Simulation summary

Rb2NaInF6 (I4/m), +3.6% (110) biaxial strain | GGA-PBEsol (remark: without LO-TO splitting) | highest zone-center phonon 480 cm⁻¹
YTaAl4 (F-43m), at the lattice parameters of ScTaAl4 | HISS | density of states within about 0.2 eV of the Fermi level 0.136 states/eV per atom
ordered W0.75Mo0.25STe (P3m1), (0001) in-plane biaxial strain of -3%, no out-of-plane cell relaxation | r2SCAN+D3(BJ) | calculated band gap 0.00 eV
B4P2AsSb (P3m1) | GFN1-xTB (tight binding) | elastic constant C44 91.51 GPa | Poisson's ratio (Hill average) 0.192 | Vickers hardness (empirical estimate) 17.72 GPa | longitudinal speed of sound in a polycrystal 8.096 km/s | transverse speed of sound in a polycrystal 4.998 km/s | elastic Debye temperature 692.1 K
Y3RuZn2 (P4/mmm) | HSE | calculated band gap 0.00 eV
Ba2AuBi (Fm-3m), on the lattice of Ba2AuSb | r²SCAN | calculated band gap 0.71 eV
bismuth selenide bromide (P6_3mc) | DD-RSH-CAM | calculated smallest direct gap 2.232 eV; vs experiment: BiSeBr (Pnma): smallest direct gap 1.54 eV (film, room-temperature photoluminescence peak)
Zr3C2 (P-3m1) | r²SCAN | formation energy -0.90 eV per atom
V3PtN (Pm-3m) | HSE | volume 11.7 Å³ per atom
ordered Hf0.5Ti0.5Ir3 (Fm-3m) | PET-MAD-S 1.6 (machine-learned potential) | bulk modulus 255 GPa
Co2Ge2Si (P-3m1) | MACE-MPA-0 (machine-learned potential) | formation energy -0.25 eV per atom
Sn3CdSSe3 (R3m) | DFT-LDA | volume 24.1 Å³ per atom
K2NiF4-type Rb2MgF4 | DFT-LDA | lowest optical phonon at the zone centre (negative if imaginary) 90.29 cm⁻¹
LiAgS (Cmme) | GGA-PBEsol (remark: without LO-TO splitting) | highest zone-center phonon 388 cm⁻¹
Tl2CdZnF6 (P4/mmm), +2.4% biaxial strain in the (001) plane | GGA-PBEsol | volume 16.0 Å³ per atom
Ti2VSn (P4/mmm) | GGA-PBEsol | lowest optical phonon at the zone centre (negative if imaginary) 161.5 cm⁻¹ | resistivity from phonons at 300 K (in the basal plane) 45.54 μΩ cm | resistivity from phonons at 300 K (along c) 53.17 μΩ cm | electron-phonon coupling constant λ 0.585 | electrons' mean free path at 300 K 2.917 nm
KRb3Cl4F4 (Amm2) | SevenNet-l3i5 (machine-learned potential) | formation energy -1.85 eV per atom
barium platinate (Cmcm) | r²SCAN | formation energy -1.64 eV per atom
Mg2CuAl (Amm2) | GGA-PBEsol (remark: without LO-TO splitting) | highest zone-center phonon 340 cm⁻¹
Li3ReO4 (I-42m), at 5 GPa | GW (G0W0@r2SCAN) | calculated band gap 2.33 eV
MgYSn2 (P4/mmm) | GGA-PBEsol | resistivity times mean free path, ρλ (mean over directions) 10.96 10⁻¹⁶ Ω m² | resistivity times mean free path, ρλ (in the basal plane) 9.950 10⁻¹⁶ Ω m² | resistivity times mean free path, ρλ (along c) 13.77 10⁻¹⁶ Ω m² | Poisson's ratio (Hill average) 0.312 | longitudinal speed of sound in a polycrystal 3.983 km/s | transverse speed of sound in a polycrystal 2.083 km/s
Ta2PtAl3 (P6_3/mmc) | SevenNet-l3i5 (machine-learned potential) (remark: without LO-TO splitting) | highest zone-center phonon 567 cm⁻¹
KRbLaYTe4 (P2/m), +1.6% (001) biaxial strain | DD-RSH-CAM | calculated band gap 2.63 eV
copper cadmium germanium selenide (I-4), at the lattice parameters of Cu2ZnGeSe4 | r²SCAN (remark: without LO-TO splitting) | highest zone-center phonon 269 cm⁻¹; vs experiment: unstrained Cu2CdGeSe4 (Pmn21): highest zone-centre phonon 277 cm⁻¹ (powder, 295 K, micro-Raman)
Al3BNP3 (Cm) | GGA-PBEsol | shear modulus (Hill average) 59.95 GPa | Young's modulus (Hill average) 151.3 GPa | Poisson's ratio (Hill average) 0.262 | longitudinal speed of sound in a polycrystal 8.358 km/s | transverse speed of sound in a polycrystal 4.745 km/s | elastic Debye temperature 630.1 K
ordered Ba0.25Sr0.25Ca0.5NiSi (I4mm) | PET-OMat-S (machine-learned potential) | formation energy -0.51 eV per atom
Te4As3PCl4 (P3m1) | PBEsol+D3 | volume 25.5 Å³ per atom
ditantalum boride (R3m) | MACE-MPA-0 (machine-learned potential) (remark: doubtful: it relaxed to a cell whose proportions differ from the given one's by over 8%) | elastic constant C11 185.0 GPa | elastic constant C12 383.5 GPa | elastic constant C13 170.6 GPa | elastic constant C33 308.1 GPa | elastic constant C44 -110.0 GPa
barium diazenide (C2/c) | HSE | density of states within about 0.2 eV of the Fermi level 0.366 states/eV per atom
Pt5GaP (P4/mmm) | WC | density of states within about 0.2 eV of the Fermi level 0.155 states/eV per atom
Cs3Ga3SbAs2H3 (R3) | r²SCAN | volume 25.8 Å³ per atom
MoIrZn (P4mm) | r²SCAN | calculated band gap 0.00 eV